DFT-r2SCAN predicts that the Cs_Ba defect in BaCa2Mg (space group C2/m) (1 in 8) has a lattice parameter a of 8.267 Å, a unit-cell parameter b of 8.270 Å, a c of 10.88 Å, a mean distance between the dopant and its 4 nearest neighbours of 3.762 Å and an atomic volume change ΔΩ/Ω0 of 1.182 %.
DFT-PBEsol predicts that a (110)-oriented CoPt3 surface (space group Pmmm) (4.4 Å film) has a work function of 5.58 eV.
MACE-MPA-0 (machine-learned potential) gives the Na_Si defect in CsCl-type ruthenium monosilicide (space group Pm-3m) (1 in 16) a substitutional energy of 2.00 eV.
DFT (LDA) gives a (11-20)-oriented BiC2SnY4 surface (space group P-6m2) (9.0 Å film) an average DOS within approximately ±0.2 eV of the Fermi level of 0.344 states/eV per atom.
MACE-MPA-0 (machine-learned potential) gives a (110)-oriented AlMoNi2 surface (space group P4/mmm) (7.6 Å film) a surface energy of 2.05 J m-2.
mBJ predicts that PbSr5Te6 (space group P-31m) has an electron effective mass m* of 0.95 m_0.
r2SCAN+rVV10 gives a neutral W vacancy (site 2 of 2) in NbW2SnS8 (space group P3m1) (36-atom cell) an average outward relaxation of the first-neighbor shell around the defect of 0.089 Å and a largest atomic shift in the host crystal of 0.326 Å.
Experiment gives CsCoCl3 (P63/mmc) an ordered moment of 3.11 μB (for Co, extrapolated to 0 K, by neutron diffraction, on a single crystal). DFT-PBEsol predicts that CsCoCl3 (space group P63/mmc) has an average DOS within approximately ±0.4 eV of the Fermi level of 0.671 states/eV per atom, a spin polarization ratio near the Fermi energy of -80.82 % and a maximum site-projected spin moment of 2.433 Bohr magnetons.
PBEsol+DMFT gives the Mn_Ru defect in H4Mg2Ru (space group Cmcm) (1 in 8) a largest screened d-shell local moment in the paramagnetic phase of 1.105 Bohr magnetons and a largest instantaneous d-shell moment m_inst of 1.760 Bohr magnetons.
HSEsol predicts that F6LiNaTi (space group P312) (remark: doubtful) has a directionally averaged hole effective mass (harmonic mean) of 2.346 m_0.
MACE-MPA-0 (machine-learned potential) gives W substituting for Bi in Ag2SnBiTe4 (space group P2/m) (1 in 4) a substitutional energy of 1.86 eV.
DFT-PBEsol predicts that Mn4MoV5 (space group P4/mmm) has a formation enthalpy of -0.25 eV per atom.
MS0 predicts that the S_Te defect (next to 1 Ge and 2 Sb) in a sheet of GeSbTe3 (16.7% S) has an average DOS within approximately ±0.4 eV of the Fermi level of 0.454 states/eV per atom.
HSE12s gives the neutral v_Si defect (site 3 of 5) in GeSi5 (space group P6_3mc) (48-atom cell) (remark: doubtful: the cell, or its vacuum, may be too small for this result) a theoretical widest DOS gap near the Fermi level EF of 0.735 eV and a theoretical E_LUMO − E_HOMO of 0.735 eV.
DFT-r2SCAN gives Co2Pt2Cu5 (space group Imm2) (remark: doubtful) an average DOS within approximately ±0.4 eV of the Fermi level of 0.623 states/eV per atom.
PET-OMAD-S (machine-learned potential) gives HfMg2Zn3 (space group P4/mmm) an average volume per atom of 17.1 Å3/atom.